DFT results

DFT-r2SCAN run on Ni3SeO6 (space group R3, No. 146) (remark: not the ground state; doubtful: it includes the strain energy of another functional's geometry) finished: formation energy per atom = -0.94 eV atom⁻¹
DFT-PBE run on Sn2Cu12SiGe (space group Fmm2, No. 42), biaxially strained by -2% in the (010) plane finished: atomic volume = 13.5 Å³/atom
DFT (LDA) run on ZnCdSe2 (space group R3m, No. 160) (remark: doubtful: it includes the strain energy of another functional's geometry) finished: energy relative to the P-4m2 phase = 12.07 meV atom⁻¹
DFT-PBEsol run on InAlO3 (space group R3c) finished: atomic volume = 10.2 Å³/atom
DFT-PBEsol run on InGaScAlO6 (space group Cm) finished: atomic volume = 11.8 Å³/atom
DFT-PBE run on CrNaN2 (space group I-42d, No. 122) finished: calculated VBM–CBM gap = 0.00 eV
DFT-PBEsol run on CoSc3B2C2 (space group Imm2, No. 44) finished: maximum first-shell bond length around cobalt = 2.079 Å
DFT-HSE06 run on PtZrSi (space group Pnma, No. 62), shear strain of +1.8% between the [001] and [010] directions finished: calculated VBM–CBM gap = 0.00 eV
PET-OMAD-S (machine-learned potential) run on AgRh3B4 (space group Pmm2, No. 25), uniaxial strain ε = +1% along [001] (remark: doubtful: it relaxed to a cell whose proportions differ from the given one's by over 8%) finished: atomic volume = 10.3 Å³/atom
CHGNet 0.3.0 (machine-learned potential) run on spinel sodium molybdate, biaxially strained by -1% in the (001) plane finished: atomic volume = 13.9 Å³/atom [experiment: unstrained Na2MoO4 (Fd-3m): volume = 13.50 Å³/atom (298 K, diffraction)]
DFT-PBEsol run on Sr3GeS (space group P3m1, No. 156), biaxially strained by +3% in the (0001) plane finished: lattice parameter along the a axis = 4.996 Å, c-axis length = 8.468 Å, calculated density = 3.335 g/cm^3, average nearest-neighbor distance ⟨dNN⟩ = 3.058 Å, d_min(S–first shell) = 2.992 Å, maximum first-shell bond length around sulfur = 3.006 Å
DFT-PBE run on Sn4Se5S3 (space group Cm), +1% uniaxial strain along [100] finished: lattice parameter along the a axis = 13.41 Å, cell parameter along the b axis = 7.582 Å, c-axis length = 7.797 Å, calculated density = 4.964 g/cm^3, average nearest-neighbor distance ⟨dNN⟩ = 2.671 Å, d_min(Sn–first shell) = 2.615 Å
rVV10 run on Mg4As2Se (space group P-6m2) (remark: doubtful: it includes the strain energy of another functional's geometry) finished: formation energy per atom = -0.62 eV atom⁻¹
GFN1-xTB (tight binding) run on HfSi5N8 (space group Pm, No. 6) finished: atomic volume = 12.0 Å³/atom
DFT-PBE run on ZnCdMg2O4 (space group P4/mmm, No. 123), biaxially strained by -0.5% in the (100) plane finished: elastic strain energy = 0.468 meV atom⁻¹, average in-plane stress (σxx + σyy)/2 (tensile > 0) = -1.177 GPa
GFN1-xTB (tight binding) run on MoWS3Se (space group Cm, No. 8), biaxially strained by -0.75% in the (100) plane (remark: doubtful: it relaxed to a cell whose proportions differ from the given one's by over 8%) finished: hole conductivity effective mass (directional harmonic mean) = 0.848 mₑ, elastic strain energy = 1.262 meV atom⁻¹, average in-plane stress (σxx + σyy)/2 (tensile > 0) = -1.562 GPa
PBE+D3(BJ) run on BeIBr (space group Ima2, No. 46), -3.6% biaxial strain parallel to (001), zero out-of-plane strain finished: elastic strain energy = 7.826 meV atom⁻¹, average in-plane stress (σxx + σyy)/2 (tensile > 0) = -1.250 GPa
DFT (LDA) run on CdNa2Se2 (space group Ibam, No. 72) finished: atomic volume = 24.3 Å³/atom
DFT-PBEsol run on WCrB2 (space group Amm2, No. 38) finished: N(E) within ~0.2 eV of EF = 0.566 states/eV per atom, Fermi-surface average of vF = 4.191 10⁵ m/s
PW91 run on ZnMgO2 (space group P3m1, No. 156), under 16 GPa finished: atomic volume = 10.5 Å³/atom
DFT-PBE run on NiPtRu2 (space group P4mm, No. 99) finished: atomic volume = 13.6 Å³/atom
DFT-r2SCAN run on GaMn3 (space group Pm-3n, No. 223) finished: total magnetic moment per atom = 2.89 μB/atom [experiment: GaMn3 (D0_22, I4/mmm): saturation moment per atom = 0.1 μB]
DFT-r2SCAN run on PdHfS4 (space group P2/m, No. 10) finished: calculated VBM–CBM gap = 0.29 eV
GFN1-xTB (tight binding) run on Al3Ga3P5Sb (space group P3m1, No. 156) (remark: without LO-TO splitting) finished: highest Γ-point phonon frequency = 458 1/cm